| formula | symmetry | case | method | remark | result | measured |
|---|---|---|---|---|---|---|
| InGaAlN3 | P3m1 | - | GGA-PBE | - | V/N 12.9 Å³/atom | - |
| CsCl-type ruthenium monoaluminide | - | - | CHGNet 0.3.0 (machine-learned potential) | - | V/N 13.5 Å³/atom | volume = 13.39 Å³/atom (diffraction) |
| VP2 (vanadium diphosphide) | P6/mmm | - | r²SCAN | doubtful | average vF 4.937 10⁵ m/s | - |
| Al1 Ga3 P4 | P3m1 | - | rSCAN | - | electron effective mass m* 0.30 m_0 | - |
| Ge1 Se6 Sn2 | P-31m | +1.2% isotropic strain within the (0001) plane | GW (G₀W₀@PBE) | - | calculated energy gap 0.81 eV | - |
| Cd1 Ir4 | R-3m | -0.75% isotropic strain within the (0001) plane | r²SCAN | - | V/N 14.9 Å³/atom | - |
| ZrSiO4 (zirconium(IV) silicate) | P2 | - | GGA-PBEsol | - | V/N 15.7 Å³/atom | ZrSiO4 (I41/amd): volume = 10.93 Å³/atom (diffraction) |
| C2 Hf1 Si1 | P63mc | - | GGA-PBEsol | without LO-TO splitting | highest optical phonon frequency at Γ 838 1/cm | - |
| ScAlBN3 | P3m1 | on the lattice of GaAlBN3 | GW (G₀W₀@PBE) | - | calculated Eg (direct) 4.149 eV | - |
| Ba2 O6 Sn1 Zr1 | P4/mmm | +2.4% isotropic strain within the (110) plane | LAK | - | strain energy Es 14.93 meV/atom; direction-averaged in-plane stress σip (positive for tension) 6.849 GPa | - |
| TiO2 (titanium(IV) oxide) | P3121 | - | GGA-PBEsol | - | calculated energy gap 3.29 eV | TiO2 (phase not stated): band gap = 3.04 eV |
| Al1 As1 In2 P2 | P3m1 | +3% isotropic strain within the (0001) plane | AM05 | - | calculated energy gap 0.42 eV | - |
| tetragonal lanthanum oxide fluoride | P4/nmm | - | GGA-PBEsol | - | V/N 15.7 Å³/atom | volume = 16.32 Å³/atom (diffraction) |
| Fe2 Ni1 | Fm-3m | - | RPBE | - | density of states within about 0.2 eV of the Fermi energy 1.099 states/eV per atom; average vF 2.687 10⁵ m/s; spin polarisation near the Fermi level -76.90 %; Hill-averaged shear modulus GH 8.89 GPa; Hill Young's modulus EH 26.11 GPa; second-order elastic constant C11 152.6 GPa | - |
| MnFe2Ge | R-3m | -1.5% biaxial strain in the (0001) plane | GGA-PBE | doubtful | (0001) out-of-plane strain 0.919 % | - |
| Cd3 Hg1 O4 | Pm-3m | - | revPBE | - | V/N 14.3 Å³/atom | - |
| ZrSiC2 | P63mc | - | GGA-PBE | doubtful | lattice constant c 11.30 Å | - |
| rutile-type zirconium oxide | - | - | GGA-PBE | doubtful: it includes the strain energy of another functional's geometry | energy relative to the P21/c phase 49.06 meV/atom | - |
| D022 tantalum trialuminide | I4/mmm | - | LDA | - | V/N 15.1 Å³/atom | volume = 15.75 Å³/atom (293 K, diffraction) |
| Cd4 S2 Se1 Te1 | P3m1 | P3m1 configuration, 10% heteroatomic pairs | r2SCAN+D3(BJ) | - | calculated energy gap 0.18 eV | - |
| NbGeSb | P4/nmm | +3% uniaxial strain along [110], other dimensions held | GGA-PBEsol | - | density of states within about 0.2 eV of the Fermi energy 0.299 states/eV per atom; strain energy Es 13.62 meV/atom; stress along the uniaxial loading direction (positive for tension) 7.433 GPa | - |
| Bi1 La2 O6 Sc1 | Fm-3m | - | GGA-PBEsol | - | theoretical density 6.905 g/cm^3; mean nearest-neighbour distance 2.227 Å; a-axis length 8.452 Å; average of the 6 shortest interatomic distances from the Bi site 2.215 Å | - |
| As1 Bi1 Ni2 | P-6m2 | - | LDA | - | density of states within about 0.2 eV of the Fermi energy 0.607 states/eV per atom; average vF 5.642 10⁵ m/s | - |
| Chevrel-phase Mo6InSe8 | R-3 | -1% biaxial strain in the (0001) plane | GGA-PBE | - | density of states within about 0.4 eV of the Fermi energy 0.531 states/eV per atom | - |
| Li1 S6 Ti3 | P-3m1 | - | GFN1-xTB (tight binding) | doubtful: it relaxed to a cell whose proportions differ from the given one's by over 8% | V/N 16.0 Å³/atom | - |
| Al2 Ba1 O6 Sn1 | P4/mmm | external pressure of 12 GPa | GGA-PBEsol | doubtful | density of states within about 0.2 eV of the Fermi energy 0.106 states/eV per atom | - |
| S3 Se1 Zn4 | P3m1 | - | GGA-PBE | - | a-axis length 3.898 Å; lattice constant c 25.51 Å; theoretical density 4.321 g/cm^3; mean nearest-neighbour distance 2.370 Å | - |
| Al4 As2 N1 P1 | Cm | - | PET-OMat-S (machine-learned potential) | - | Debye temperature from elastic constants 477.2 K | - |
| Ni2AsSb | P-6m2 | +3% uniaxial strain along [11-20] | GGA-PBEsol | - | V/N 15.5 Å³/atom | - |
| Fe1 Ni6 Pt1 | P4/mmm | -4.5% isotropic strain within the (001) plane | r²SCAN | - | net magnetization 0.92 μB per atom | - |
| Al2 Ge1 O7 Si1 | Cm | - | GGA-PBE | - | theoretical density 3.747 g/cm^3; mean nearest-neighbour distance 1.713 Å; a-axis length 6.422 Å; length of lattice vector b 7.881 Å; lattice constant c 4.965 Å; β (conventional cell) 109.8 deg | - |
| RuSi2 | Fm-3m | - | SCAN | - | V/N 14.7 Å³/atom | - |